## monoclinic Ba$_{2}$BiTaO$_{6}$
HSE results
lattice constant a: 10.44 Å
b-axis length: 6.036 Å
c lattice constant: 6.092 Å
crystal density: 8.060 g/cm3
average nearest-neighbor distance ⟨d$_{NN}$⟩: 2.167 Å
interaxial angle β in the conventional cell: 125.3 degrees

## FeRhNi4 in Amm2
r²SCAN results
lattice constant a: 4.093 Å
b-axis length: 7.590 Å
c lattice constant: 4.402 Å
crystal density: 9.557 g/cm3
average nearest-neighbor distance ⟨d$_{NN}$⟩: 2.496 Å

## SiSe$_{2}$ in Pa-3
r²SCAN+D3(BJ) results
remark: doubtful
lattice constant a: 6.121 Å

## Sr$_{2}$SnO$_{4}$ in I4/mmm, 15 GPa
r²SCAN results
lattice constant a: 3.927 Å
c lattice constant: 12.31 Å
crystal density: 6.258 g/cm3
average nearest-neighbor distance ⟨d$_{NN}$⟩: 2.085 Å
mean Sn-site bond distance (CN = 6): 1.989 Å
experiment: Sr2SnO4 (K2MgF4 type, I4/mmm) at ambient pressure: a = 4.037, c = 12.53 Å

## CoPtSi in P4/nmm, -0.75% strain applied along the [001] axis
r²SCAN results
lattice constant a: 3.586 Å
c lattice constant: 5.861 Å
crystal density: 12.43 g/cm3
average nearest-neighbor distance ⟨d$_{NN}$⟩: 2.291 Å
shortest Si nearest-neighbour distance: 2.256 Å
longest Si–neighbour distance in the first coordination sphere: 2.648 Å

## C16H15 in P-1, at 2 GPa
r²SCAN+D3(BJ) results
lattice constant a: 8.124 Å
b-axis length: 7.581 Å
c lattice constant: 8.579 Å
crystal density: 1.447 g/cm3
average nearest-neighbor distance ⟨d$_{NN}$⟩: 1.156 Å
shortest C nearest-neighbour distance: 1.080 Å
experiment: C16H15 (P-1): a = 8.157, b = 8.816, c = 9.173 Å (single crystal, 100 K, single-crystal X-ray diffraction, on the paper's own axes)

## Ag6SbPS6 in R3
r²SCAN results
lattice constant a: 10.73 Å
c lattice constant: 9.265 Å
crystal density: 5.354 g/cm3
average nearest-neighbor distance ⟨d$_{NN}$⟩: 2.355 Å

## ordered Hf$_{0.5}$Zr$_{0.5}$Se$_{1.75}$Te$_{0.25}$ in Cm, +2% strain applied along the [001] axis
r²SCAN+D3(BJ) results
lattice constant a: 26.02 Å
b-axis length: 3.777 Å
c lattice constant: 6.702 Å
crystal density: 6.374 g/cm3
average nearest-neighbor distance ⟨d$_{NN}$⟩: 2.695 Å
shortest Zr nearest-neighbour distance: 2.671 Å

## TaW$_{4}$Mo$_{4}$ in I4/mmm
r²SCAN results
lattice constant a: 9.522 Å
c lattice constant: 3.172 Å
crystal density: 15.01 g/cm3
average nearest-neighbor distance ⟨d$_{NN}$⟩: 2.727 Å

## Sr$_{2}$Ti$_{2}$O$_{5}$ in Pmmm
GGA-PBEsol results
lattice constant a: 3.817 Å
b-axis length: 3.930 Å
c lattice constant: 7.840 Å
crystal density: 4.955 g/cm3
average nearest-neighbor distance ⟨d$_{NN}$⟩: 2.094 Å

## cubic AlN in F-43m, 3 GPa
HSE results
lattice constant a: 4.345 Å
crystal density: 3.320 g/cm3
average nearest-neighbor distance ⟨d$_{NN}$⟩: 1.881 Å
shortest Al nearest-neighbour distance: 1.881 Å
longest Al–neighbour distance in the first coordination sphere: 1.881 Å
change in cell volume: -1.359 %
experiment: AlN (P63mc) at ambient pressure: density = 3.3 g/cm³ (ceramic, 99% purity); AlN (zincblende, F-43m) at ambient pressure: a = 4.36 Å

## ordered Zr$_{0.5}$Ti$_{3.5}$AuAg in I4mm, +0.75% isotropic strain within the (001) plane
r²SCAN results
lattice constant a: 4.304 Å
c lattice constant: 22.87 Å
crystal density: 8.120 g/cm3
average nearest-neighbor distance ⟨d$_{NN}$⟩: 2.837 Å
shortest Zr nearest-neighbour distance: 2.932 Å
longest Zr–neighbour distance in the first coordination sphere: 3.045 Å

## CoCu$_{2}$Al$_{4}$ in C2/m
r²SCAN results
lattice constant a: 8.336 Å
b-axis length: 2.775 Å
c lattice constant: 8.011 Å
crystal density: 5.277 g/cm3
average nearest-neighbor distance ⟨d$_{NN}$⟩: 2.526 Å
interaxial angle β in the conventional cell: 93.11 degrees

## SrPbHf2O6 in Imm2, -1.5% biaxial strain in the (100) plane
HSE results
lattice constant a: 5.846 Å
b-axis length: 7.999 Å
c lattice constant: 5.726 Å
crystal density: 9.274 g/cm3
average nearest-neighbor distance ⟨d$_{NN}$⟩: 2.147 Å
shortest O nearest-neighbour distance: 2.041 Å

## Cd$_{3}$BeS$_{2}$Te$_{2}$ in Pm, +1.5% isotropic strain within the (001) plane
HSE results
lattice constant a: 7.404 Å
b-axis length: 4.292 Å
c lattice constant: 7.386 Å
crystal density: 5.037 g/cm3
average nearest-neighbor distance ⟨d$_{NN}$⟩: 2.427 Å
shortest Te nearest-neighbour distance: 2.448 Å

## Ru$_{8}$Si in I4/mmm, -2.4% strain applied along the [110] axis
r²SCAN results
lattice constant a: 7.960 Å
c lattice constant: 3.801 Å
crystal density: 11.55 g/cm3
average nearest-neighbor distance ⟨d$_{NN}$⟩: 2.607 Å
shortest Ru nearest-neighbour distance: 2.591 Å
longest Ru–neighbour distance in the first coordination sphere: 2.739 Å

## LiGaSnSe$_{4}$ in C2
HSE results
lattice constant a: 8.353 Å
b-axis length: 10.79 Å
c lattice constant: 5.906 Å
crystal density: 4.511 g/cm3
average nearest-neighbor distance ⟨d$_{NN}$⟩: 2.460 Å

## La$_{2}$NiTiO$_{6}$ in R-3
HSE results
remark: not the ground state
lattice constant a: 5.580 Å
c lattice constant: 13.35 Å
crystal density: 6.649 g/cm3
average nearest-neighbor distance ⟨d$_{NN}$⟩: 2.043 Å

## Ti$_{3}$Ir$_{2}$NiIn$_{2}$Si in Amm2, Pm site ordering, fraction of unlike pairs = 30%
r²SCAN results
lattice constant a: 3.031 Å
b-axis length: 12.76 Å
c lattice constant: 7.272 Å
crystal density: 9.974 g/cm3
average nearest-neighbor distance ⟨d$_{NN}$⟩: 2.531 Å

## InGeP in P63mc, -4.5% biaxial strain in the (11-20) plane
GGA-PBEsol results
lattice constant a: 3.589 Å
crystal density: 5.953 g/cm3
average nearest-neighbor distance ⟨d$_{NN}$⟩: 2.552 Å
shortest In nearest-neighbour distance: 2.812 Å
(11-20) out-of-plane strain: 5.819 %

## double perovskite Cs$_{2}$NaYbCl$_{6}$
HSE results
lattice constant a: 10.74 Å
crystal density: 3.614 g/cm3
average nearest-neighbor distance ⟨d$_{NN}$⟩: 2.845 Å
shortest Cl nearest-neighbour distance: 2.580 Å
longest Cl–neighbour distance in the first coordination sphere: 2.791 Å
experiment: a = 10.677 Å (elpasolite (cubic K2NaAlF6 type), powder X-ray diffraction)

## LaY$_{2}$O$_{4}$ in Cmcm, -0.75% isotropic strain within the (001) plane
r²SCAN results
lattice constant a: 3.332 Å
b-axis length: 11.13 Å
c lattice constant: 11.09 Å
crystal density: 6.149 g/cm3
average nearest-neighbor distance ⟨d$_{NN}$⟩: 2.296 Å
shortest O nearest-neighbour distance: 2.230 Å

## NbSiSe in P4/nmm, +1.6% biaxial strain in the (001) plane
r²SCAN+D3(BJ) results
lattice constant a: 3.473 Å
c lattice constant: 9.166 Å
crystal density: 6.008 g/cm3
average nearest-neighbor distance ⟨d$_{NN}$⟩: 2.603 Å
shortest Se nearest-neighbour distance: 2.724 Å
longest Se–neighbour distance in the first coordination sphere: 2.724 Å

## Co$_{5}$PtAl$_{6}$ in Cmmm
r²SCAN results
lattice constant a: 4.061 Å
b-axis length: 12.18 Å
c lattice constant: 5.777 Å
crystal density: 7.572 g/cm3
average nearest-neighbor distance ⟨d$_{NN}$⟩: 2.447 Å